| Compound | Symmetry | Case | Theory | Remark | Result | experiment |
|---|---|---|---|---|---|---|
| nickeline (NiAs) | - | (11-20) surface, film thickness 7.3 Å | DFT-PBE | - | work function 4.9 eV | - |
| B2 ScAg | Pm-3m | Zr substituting for Sc, 1 in 16 | DFT (r2SCAN) | - | lattice constant a 3.421 Å; mean dopant–neighbour distance over the 8 closest atoms 2.954 Å; volumetric strain based on volume per atom 0.136 % | - |
| MoReS2Te2 | Imm2 | (110) surface, 5.1 Å film | DFT (r2SCAN) | - | calculated bandgap energy 0.0 eV | - |
| YTiSi | #129 | vanadium dopant on a titanium site, 12.5% V-doped | DFT-PBEsol | - | lattice constant a 3.977 Å; cell length c 7.501 Å; mean dopant–neighbour distance over the 8 closest atoms 2.698 Å; volumetric strain based on volume per atom -0.922 % | - |
| ordered K$_{0.75}$Li$_{0.25}$Ge | #62 | - | HSE06@PBE | - | calculated maximum bandgap in the neighbourhood of the Fermi energy 1.712 eV; calculated E$_{gap}$ (HOMO-LUMO) 1.712 eV | - |
| Si$_2$CGe | #160 | - | GFN1-xTB (tight binding) | - | average DOS within approximately ±0.4 eV of the Fermi level 0.137 states/eV per atom | - |
| beta-NaFeO2-type ZnGeN$_2$(100) surface | - | film thickness 13.5 Å | MACE-MPA-0 (machine-learned potential) | - | surface formation energy 1.5 J m-2 | - |
| CuGaGe$_2$O$_6$ | #146 | antimony dopant on a germanium site (site 1 of 2), substituted fraction x = 1/8 | DFT (LDA) | - | average DOS within approximately ±0.4 eV of the Fermi level 0.133 states/eV per atom | - |
| Al$_5$GaSb$_2$As$_4$ | #156 | - | PET-OMAD-S (machine-learned potential) | - | elastic modulus C$_{44}$ 29.62 GPa; highest Γ-point phonon frequency of the simulation cell 360.5 1/cm | - |
| LiBi | P4/mmm | (110) surface, 9.4 Å film | DFT-PBE | doubtful: it includes the strain energy of another functional's geometry | surface formation energy 0.4 J m-2 | - |
| Bi$_2$Te$_2$Se | #166 | - | SevenNet-l3i5+D3(BJ) (machine-learned potential) | - | atomic volume 32 Å^3/atom | - |
| ferroelectric orthorhombic ZrO$_2$(100) surface | - | film thickness 8.0 Å | DFT (r2SCAN) | doubtful: it includes the strain energy of another functional's geometry | surface formation energy 1.4 J m-2 | ZrO2 (monoclinic, P21/c): mean surface energy = 2.9 J/m² (surface enthalpy, hydrated surface, averaged over facets, calorimetry on nanoparticles) |
| Al2Ga2P2AsSb | Cm | (010) surface, 6.0 Å film | HSE06@PBE | doubtful: the step to a band edge, which was taken from another method's bands, may not hold here | E$_{vac}$ − E$_{VBM}$ 5.5 eV | - |
| BeZnSTe | Cm | - | DFT-PBEsol | - | lowest zone-center optical phonon frequency (negative if imaginary) 51.02 1/cm | - |
| alpha-GeSe | Pnma | - | DFT (LDA) | - | atomic volume 21 Å^3/atom | volume = 22.57 Å³/atom (diffraction) |
| Hf$_3$SSe$_3$Te$_2$ | #8 | two-dimensional structure, 2-layer slab | rev-vdW-DF2 | - | work function 5.1 eV | - |
| Ge$_3$N$_4$ | #220 | neutral germanium vacancy, germanium-rich, 28 atoms/cell | DFT-PBEsol | - | defect formation energy 8.2 eV | - |
| Zn$_3$InAlO$_6$ | #160 | neutral zinc vacancy (site 2 of 3), 33-atom supercell | DFT-PBEsol | - | total spin magnetic moment of the cell 1.988 μB; maximum local spin moment 0.361 μB | - |
| GaB3SbP3 | R3m | - | DFT-PBEsol | - | atomic volume 15 Å^3/atom | - |
| Sn$_3$S$_5$Se | #8 | two-dimensional structure, 2-layer slab | PBEsol+D3(BJ) | - | harmonic average of the effective mass of holes over crystal directions 0.430 m_0 | - |
| SiGe7 | P-43m | - | DFT-PBEsol | - | density 4.932 g/cm³; average nearest-neighbour interatomic distance 2.434 Å; lattice constant a 5.653 Å; Si–neighbour distance averaged over the 4 closest atoms 2.420 Å; Ge–neighbour distance averaged over the 4 closest atoms 2.452 Å | - |
| BaPb | #11 | - | DFT-PBEsol | - | average DOS within approximately ±0.4 eV of the Fermi level 0.511 states/eV per atom | - |
| InTaS$_2$Se$_2$ | #6 | two-dimensional structure, thickness 1 layer | PET-OMAD-S+D3(BJ) (machine-learned potential) | - | energy of cleavage 0.7 J m-2 | - |
| Sc$_2$InN$_3$(001) surface | #71 | film thickness 14.4 Å | DFT-PBEsol | - | surface formation energy 2.8 J m-2 | - |
| PdSeS | #19 | nitrogen dopant on a sulfur site, 12.5% N-doped | DFT-PBE | - | calculated E$_{gap}$ (HOMO-LUMO) 0.000 eV | - |
| FeNiO2 | P4/mmm | - | PW91 | - | total magnetic moment per atom 1.5 Bohr magnetons per atom | - |
| AgAlTe$_2$ | #160 | - | DFT-PBE | - | lattice constant a 4.513 Å; cell length c 21.83 Å | - |
| CaCl$_2$ | #166 | two-dimensional structure, 3-layer slab | HSE06@PBE | - | calculated bandgap energy 7.1 eV | bulk CaCl2 (Pnnm): band gap = 10.5 eV (single crystal, XPS and quantum yield) |
| Li$_2$ZnSi$_3$ | #8 | neutral lithium vacancy (10-fold site), 24-atom supercell | DFT-PBE | - | avg. 1NN radial relaxation around the defect (+ outward, − inward) -0.040 Å; maximum host-atom displacement 0.119 Å | - |
| FeMo2 | P-3m1 | (11-20) surface, 6.5 Å film | PW91 | - | work function 4.4 eV | - |
| WMoSeTe3 | P3m1 | neutral Te vacancy (site 3 of 3), 24-atom cell, from the pure elements | DFT-PBE | doubtful: it includes the strain energy of another functional's geometry | defect formation energy 2.0 eV | - |
| Cd$_2$HgZnS$_4$ | #156 | arsenic dopant on a sulfur site (next to 3 Cd and 1 Hg), 6.25% As-doped | DFT-PBEsol | - | lattice constant a 4.033 Å; cell length c 13.44 Å; mean dopant–neighbour distance over the 4 closest atoms 2.543 Å; volumetric strain based on volume per atom 0.509 % | - |